Computed values

PW91 run on hexagonal LiO [P63/mmc] finished: computed bandgap = 2.24 eV [lab value: optical gap = 3.0 eV (powder, 295 K, UV/Vis diffuse reflectance)]
r2SCAN run on AlB2-type yttrium diboride, uniaxial [11-20] strain of +1% finished: computed bandgap = 0.00 eV [lab value: unstrained YB2 (P6/mmm): band gap = 0 eV (metallic, no gap)]
GW (G₀W₀@PBEsol) run on tetragonal Ti2Pt2GeSi [P-4m2], shear strain of +2.25% between the [001] and [110] directions finished: computed bandgap = 1.16 eV
GW (G₀W₀@PBE) run on zinc blende indium monophosphide, pressure: 3 GPa finished: computed bandgap = 1.46 eV [lab value: InP (zincblende, F-43m) at ambient pressure: band gap = 1.41 eV (0 K)]